Computed values

At the HSE06+D3(BJ) level, VW3Se7Te [P3m1] shows a calculated band-gap energy of 0.00 eV. According to r2SCAN+D3(BJ), monoclinic Cu2SiS3 (+3% biaxial strain in the (001) plane) has an average high-frequency dielectric constant of 7.760 and a directionally averaged long-wavelength refractive index of 2.786. At the LAK level, Ti2HfO [Cmmm] shows a calculated band-gap energy of 0.00 eV. At the r²SCAN level, AlInBP3 [Cm] shows an E_form of -0.33 eV atom⁻¹. According to PET-MAD-S 1.6 (machine-learned potential), InHg2AgTe2Se2 [Fmm2] has a bulk elastic modulus of 42 GPa. According to r2SCAN+D3(BJ)-ATM, Ag2SiS3 [Cmc2_1] has a CBM effective mass of 0.25 m_0. According to HSE06, ordered Ba0.75Sr0.25O [Pm-3m] (remark: doubtful: it includes the strain energy of another functional's geometry) has a formation energy referenced to the Fm-3m phases of BaO and SrO of 31.90 meV per atom. At the PBEsol on HSE06 bands + spin-orbit coupling level, 1T-hafnium disulphide [P-3m1] (+1.5% uniaxial strain along [11-20]) (remark: doubtful) shows a direction-averaged μe at 300 K of 26.24 cm2/V·s, a μn (∥ stress, 300 K) of 26.20 cm2/V·s, a μn (⊥ stress, avg., 300 K) of 26.26 cm2/V·s, a hole mobility at 300 K averaged over x, y and z of 21.40 cm2/V·s, a μp (∥ stress, 300 K) of 9.283 cm2/V·s and a 300 K mobility of holes averaged over directions perpendicular to the stress of 27.46 cm2/V·s. According to HSE06+BSE, NaMgSbO4 [I-4] (at 20 GPa) has a lowest direct exciton binding energy of 0.560 eV, a lowest optically allowed excitonic transition energy of 3.224 eV and a 589 nm refractive index with excitonic contributions included of 1.927. At the r²SCAN level, Si2GeSn [R3m] (+0.8% biaxial strain in the (0001) plane) shows a strain energy per atom of 1.490 meV per atom and an average of the two in-plane principal stresses (tension taken as positive) of 1.328 GPa. According to r2SCAN-L, Ag3CuScMg [R3m] has a DOS within ~0.4 eV of EF of 0.527 states/eV per atom and a formation energy referenced to the F-43m phases of MgScCu4 and MgScAg4 of 30.61 meV per atom. According to PBEsol, RhRuMgSi [F-43m] has a calculated band-gap energy of 0.00 eV. At the SevenNet-l3i5 (machine-learned potential) level, ordered CsK0.5Rb0.5AuP [Pm] (remark: without LO-TO splitting) shows a highest-frequency Γ mode without LO–TO splitting of 295 cm^-1. At the PBEsol level, Al2CuIr [P4/mmm] shows a speed of sound (shear waves, polycrystal) of 2.901 km/s and a θD^el of 408.8 K. At the SevenNet-l3i5+D3(BJ) (machine-learned potential) level, AsOF [P2_1] shows an average volume per atom of 16.9 Å³ per atom. According to MACE-MPA-0+D3(BJ) (machine-learned potential), ordered ZnS0.2Se0.8 [R3m] (+2.4% biaxial strain in the (11-20) plane) has a strain energy per atom of 9.628 meV per atom and an average of the two in-plane principal stresses (tension taken as positive) of 2.854 GPa. At the HSE06 level, fluorite-type CoSi2 [Fm-3m] (-3% uniaxial strain along [111], other dimensions held) shows a calculated band-gap energy of 0.00 eV. According to r²SCAN, Hg6S2TeSe3 [P1] has a mean nearest-neighbour (NN) distance of tellurium for a coordination number of 4 of 2.819 Å. At the r²SCAN level, MgPbO2 [Pnma] (at 8 GPa) shows an average volume per atom of 13.4 Å³ per atom. According to r²SCAN, BSiPN4 [R3] has an E_form of -0.96 eV atom⁻¹. According to PBEsol, AuNaCs3I2Cl [Pm] has an average volume per atom of 46.0 Å³ per atom. At the r²SCAN level, GaTaO4 [C2/m] shows a lowest Γ-point phonon frequency excluding acoustic modes (imaginary reported as negative) of 88.01 cm^-1, a directionally averaged lattice thermal conductivity κL at 300 K of 8.873 W/mK and a lattice thermal conductivity (κxx + κyy + κzz)/3 at 300 K with one isotope per element of 8.884 W/mK. According to PBEsol+DMFT, AgCrTe4 [P2/m] (remark: not the ground state) has a largest persistent d-electron local moment in the paramagnet of 3.411 Bohr magnetons and a maximum instantaneous local moment of a d shell of 3.623 Bohr magnetons. At the PBEsol level, GaCu2BSe4 [I-4] shows an E_form of -0.29 eV atom⁻¹. At the HSE06 level, HfPbSc2O6 [R3] shows a calculated band-gap energy of 4.30 eV. According to LDA, Sc3Au2Zn3 [P-62m] has a DOS within ~0.2 eV of EF of 0.802 states/eV per atom. At the LDA level, HfNi3 [Pm-3m] shows an E_form of -0.56 eV atom⁻¹. Experiment gives HfNi3 (P63/mmc) a formation enthalpy of -200 kJ/mol. At the r²SCAN level, TiIrCoGe [I-4m2] (remark: without LO-TO splitting) shows a highest-frequency Γ mode without LO–TO splitting of 297 cm^-1. At the PET-MAD-S 1.6 (machine-learned potential) level, La4Sc [R-3m] (at 1 GPa) shows an average volume per atom of 32.7 Å³ per atom. According to MACE-MPA-0 (machine-learned potential), Ba3Ca2SnS6 [C2] has a bulk elastic modulus of 39 GPa. According to r²SCAN, Hg2Cd2Mg2TeS5 [C2] has an E_form of -0.83 eV atom⁻¹. According to HSE06, Co2IrLa [C2/m] has an E_form of -0.36 eV atom⁻¹.